Calculated properties

| compound | symmetry | case | experiment | functional | calculated E_gap [eV] |
|---|---|---|---|---|---|
| Sr3V2O8 | R-3m | - | band gap 3.45 eV (powder, 295 K, UV-visible diffuse reflectance) | revPBE0 | 6.18 |
| LaSc2NO2 | P-3m1 | - | - | HSE06 | 0.00 |
| Ag2CO3 | P2_1/m | - | band gap 2.5 eV (monoclinic) | TASK | 1.35 |
| AlBNP | Pmc2_1 | +3% biaxial strain in (100), no Poisson relaxation | - | SCAN | 1.14 |
| AgZn2AlO4 | I-42m | - | - | TASK | 1.54 |
| RbHI2 | I4/mcm | lattice parameters set to CsHI2 values | - | HSE06 | 4.49 |
| RbSc2Cl7 | Cmmm | +1.5% biaxial strain in the (001) plane | - | DD-PBE0 | 5.02 |
| zircon-type LaVO4 | - | - | LaVO4 (monoclinic monazite, P21/c): band gap 3.4 eV (powder, 300 K, diffuse reflectance) | mBEEF | 3.49 |